Calculations on LiEuTiO4 (Pbcm, #57) with r2SCAN yield an average volume per atom of 12 Å³ per atom. As measured, it has a volume of 11.69 Å³/atom (diffraction).
With r2SCAN+rVV10, we obtain for C12H14AgF6N6Sb (C2/c) an average volume per atom of 10 Å³ per atom.
With r2SCAN, we obtain for Zr2VNi4As4 (Pm, #6) an average volume per atom of 15 Å³ per atom.
With r2SCAN, we obtain for Sc4Ta2Ga3C3 (C2/c, #15) an average volume per atom of 16 Å³ per atom.
With r2SCAN, we obtain for La2C2Se (C2/c, #15) an average volume per atom of 22 Å³ per atom.
Calculations on Sr4PtAg3 (Pmm2, #25) with r2SCAN yield an average volume per atom of 30 Å³ per atom.
With r2SCAN+rVV10, we obtain for C2H3MnN9O (P21/c, #14) an average volume per atom of 10 Å³ per atom. Measurements on it find a volume of 10.25 Å³/atom (296 K, diffraction).
Calculations on SrPb2PuO6 (C2/m, #12) with r2SCAN+U yield an average volume per atom of 17 Å³ per atom.
With r2SCAN+rVV10, we obtain for CdGa2Se2S2 (C2, #5) an average volume per atom of 24 Å³ per atom.
With r2SCAN, we obtain for PdPt2Sn4 (R-3m, #166) an average volume per atom of 21 Å³ per atom.
With r2SCAN+U, we obtain for Sr3CuNb2O9 (C2/m, #12) an average volume per atom of 13 Å³ per atom.
Calculations on Cs6SCl2 (Pnnm) with r2SCAN+rVV10 yield an average volume per atom of 59 Å³ per atom.
Calculations on Na4PbCl6 (Cmcm, #63) with r2SCAN yield an average volume per atom of 24 Å³ per atom.
With r2SCAN, we obtain for AgScO2 (P63/mmc) an average volume per atom of 14 Å³ per atom.
With r2SCAN, we obtain for ZrFeRhAl (F-43m, #216) an average volume per atom of 15 Å³ per atom.
Calculations on SrCa4Mg (P4/mmm, #123) with r2SCAN yield an average volume per atom of 41 Å³ per atom.